Simulation summary

Q: What does PET-OMat-S (machine-learned potential) give for CoCuIn2 (Fm-3m)?
A: The lowest optical phonon at the zone centre (negative if imaginary) is 96.11 cm⁻¹.

Task: estimate the GGA-PBE result for fcc Cu (uniaxial strain ∥ [111]: +1%).
Answer: volume 12 Å³ per atom
Experiment gives unstrained Cu (Fm-3m) a volume of 11.81 Å³/atom (diffraction).

Q: What does GW (G0W0 from PBEsol) give for marcasite-type RuAs2 (biaxially strained by -0.75% in the (100) plane)?
A: The calculated band gap is 0.8 eV.
Experiment gives unstrained RuAs2 (Pnnm) a band gap of 0.69 eV (powder, temperature-dependent resistivity).

Q: What does GGA-PBE give for MgCdZnS3 (P3m1)?
A: The mean electron mass is 0.19 electron masses.

Task: estimate the GGA-PBE result for MgZnO2 (P4/mmm) (biaxially strained by +1.2% in the (001) plane).
Answer: mean electron mass 0.24 electron masses

Task: estimate the PBE+rVV10L result for TaWMoP3 (P-6).
Answer: energy of formation -0.7 eV per atom

Q: What does GGA-PBEsol give for 3C-SiC (F-43m) (+3.6% shear strain between [001] and [110]) (remark: without LO-TO splitting)?
A: The top optical phonon is 806 cm⁻¹.
Experimentally, unstrained SiC (3C (zinc blende), F-43m) has a highest zone-centre phonon of 797.5 cm⁻¹ (292 K, FTIR reflectance).

Q: What does GGA-PBE give for AlH3 (R-3c) (+2% biaxial strain in the (10-10) plane, other dimensions held)?
A: The energy relative to the unstrained cell is 1.894 meV/atom and the mean in-plane stress, positive in tension is 1.641 GPa.

Task: estimate the GGA-PBEsol result for GaAlN2 (R3m) (+0.8% biaxial strain in the (0001) plane).
Answer: elastic constant C13 79.85 GPa, elastic constant C33 398.0 GPa, elastic constant C44 96.38 GPa, energy relative to the unstrained cell 1.849 meV/atom, mean in-plane stress, positive in tension 3.633 GPa and Poisson's ratio (Hill average) 0.251

Task: estimate the PBEsol on HSE06 bands + spin-orbit coupling result for CaZn3O4 (P-43m).
Answer: electron mobility at 300 K (mean over directions) 181.8 cm²/(V s)

Q: What does GGA-PBE give for AlB2-type VB2 (P6/mmm) (at 10 GPa)?
A: The calculated band gap is 0.0 eV.
Measurements on VB2 (P6/mmm) at ambient pressure find a band gap of 0 eV (a metal, no gap).

Q: What does GGA-PBEsol give for MgCd3O4 (Pm-3m)?
A: The bulk modulus is 148 GPa.